Calculated properties

hexagonal-diamond germanium, at 1.5 GPa by GFN1-xTB (tight binding) -> atomic volume 23.9 Å3/atom [observed: Ge (Fd-3m) at ambient pressure: volume = 22.63 Å³/atom (298 K, diffraction)]